According to DFT-r2SCAN, SrMgCoIn4 in P4/mmm has a calculated density of 6.21 g cm⁻³, an E_coh per atom of 2.71 eV per atom and a density of states at the Fermi level of 0.41 per eV per atom.
At the DFT-r2SCAN level, KTi4C3O2 in R-3m shows a calculated density of 4.51 g cm⁻³, an energy above the convex hull of competing phases of 19 meV per atom, an E_coh per atom of 6.48 eV per atom and a density of states at the Fermi level of 0.11 per eV per atom.
According to DFT-r2SCAN, PdXe2F2 in I4/mmm has a formation enthalpy of -0.70 eV per atom.
According to DFT-r2SCAN, Ca4LaMg4In in P4/m has a magnetic moment per atom of 0.00 μB per atom.
According to r2SCAN+U, Li4Fe3O7 in C2/m has a calculated density of 4.19 g cm⁻³, an energy above the convex hull of competing phases of 44 meV per atom and a density of states at the Fermi level of 0.31 per eV per atom.
According to DFT-PBE, Sc2Ni2Sn in P4/mbm has a calculated density of 6.30 g cm⁻³, an energy above the convex hull of competing phases of -9 meV per atom, an E_coh per atom of 4.79 eV per atom and a density of states at the Fermi level of 0.74 per eV per atom.
According to r2SCAN linear response, Monte Carlo, CsFeO2 in Fd-3m has an antiferromagnetic ordering temperature T_N from linear-response exchange parameters of 1150 K.
At the DFT-r2SCAN level, PdAsPO6 in P312 shows an atomic volume of 9.9 Å³/atom.
At the DFT-r2SCAN level, LiHoO2 in R-3m shows a formation enthalpy of -3.12 eV per atom.
According to DFT-r2SCAN, Li2BaF4 in I422 has a formation enthalpy of -3.50 eV per atom.
According to DFT-r2SCAN, cubic Th3P4-type Ti3N4 has a formation enthalpy of -1.48 eV per atom.
At the DFT-PBE level, Rb2AgTaSe4 in Fddd shows a magnetic moment per atom of 0.00 μB per atom.
At the DFT-HSE06 level, Ra3Ba2Zr3O11 in P4/mmm shows a calculated band gap E_g of 4.55 eV.
At the DFT-PBE level, Hf2Mo3Ge4 in P2_1/c shows a bulk elastic modulus of 171 GPa.
Experimentally, SrZnO2 (Pnma) has a band gap of 3.95 eV (nanostructure, optical absorption edge). At the DFT-HSE06 level, SrZnO2 in Pnma shows a calculated band gap E_g of 3.85 eV.
At the DFT-r2SCAN level, MnCo3C in Pm-3m shows a calculated density of 7.68 g cm⁻³, an E_coh per atom of 4.98 eV per atom and a density of states at the Fermi level of 0.46 per eV per atom.